ZrRuSi2 (R-3m) / PET-OMat-S (machine-learned potential) / shear modulus (Hill average): 60.17 GPa / Young's modulus (Hill average): 160.1 GPa / elastic constant C11: 273.3 GPa / elastic constant C12: 160.9 GPa / elastic constant C13: 97.80 GPa / elastic constant C33: 198.4 GPa
VNi (P4/mmm) / SOGGA11 / lowest optical phonon at the zone centre (negative if imaginary): 187.4 cm⁻¹
AuAlSeS (P-1) / PBEsol+D3 / hole mass (harmonic mean over directions): 0.452 m_e
Al3SbAs2 (I-4m2) / RS-DDH / calculated band gap: 1.71 eV
Ag2ZnSiS2TeSe (Cm) / HSE06 hybrid DFT / hole mass (harmonic mean over directions): 0.573 m_e / energy of mixing from Ag2ZnSiS2Te2 and Ag2ZnSiS2Se2 in the Fmm2 structure: -1.189 meV/atom
barium hexafluoroplumbate (R-3m), keeping the BaMoF6 lattice / r2SCAN meta-GGA / mean distance to the nearest neighbour: 2.145 Å / mean distance from the Pb site to its 6 nearest neighbours: 2.059 Å
K2ThPbSeS3 (Pm) / HSE06 hybrid DFT / calculated smallest direct gap: 2.753 eV
TlAlPAs (R3m) / LC-ωPBE / volume: 23.8 Å³ per atom
Cd3HgS2Te2 (P3m1), uniaxial [0001] strain of +2% / DFT (PBEsol) / lowest optical phonon at the zone centre (negative if imaginary): 19.80 cm⁻¹
Nb2PdSi2 (Immm), uniaxial [100] strain of -1.5% / HSE06 hybrid DFT / volume: 15.0 Å³ per atom
Mg2BN2Cl (C2/c) / WC / calculated band gap: 3.26 eV
BaIrSiO6 (P312), uniaxial [11-20] strain of -2% / DFT (PBEsol) / net moment: 0.14 μB per atom
ordered Sn0.4Si0.6 (Cm) / HSE12s / volume: 25.2 Å³ per atom
Fe3NiB2 (Fmm2) / r2SCAN meta-GGA (remark: without LO-TO splitting) / top optical phonon: 572 cm⁻¹
Cd3ZnSe2Te2 (Amm2) / r2SCAN+rVV10 / volume: 29.8 Å³ per atom
Ga3AlSbAs3 (P3m1) / DFT (PBEsol) / volume: 24.1 Å³ per atom
Hg2Cd3S2Te3 (R3m) / r2SCAN meta-GGA / density: 6.286 g/cm³ / mean distance to the nearest neighbour: 2.668 Å / lattice constant a: 4.456 Å / lattice constant c: 54.63 Å / mean distance from the Cd site to its first shell of neighbours: 2.725 Å
D022 VPt3, uniaxial [110] strain of +0.75% / WC / net moment: 0.13 μB per atom [expt.: unstrained VPt3 (I4/mmm): saturation moment per atom = 0.025 μB (4.2 K, high-field magnetization to 150 kOe)]
ordered Sn0.1Ge0.3Si0.6 (I-4m2) / DFT-LDA / volume: 21.4 Å³ per atom
Cs2TeI4 (I4/mmm) / DFT (PBEsol) / energy of formation: -1.13 eV per atom
SrCa2Zn (P4/mmm) / r2SCAN meta-GGA / calculated band gap: 0.00 eV
Ba3STe2 (P-3m1) / optB88-vdW / energy of formation: -2.17 eV per atom
Nb3C2 (P4/mbm), on the lattice of Nb3B2 / r2SCAN meta-GGA (remark: without LO-TO splitting) / top optical phonon: 518 cm⁻¹
ZrTiBSe (P-6m2), keeping the ZrTiCSe lattice / HSE06 hybrid DFT / calculated band gap: 0.00 eV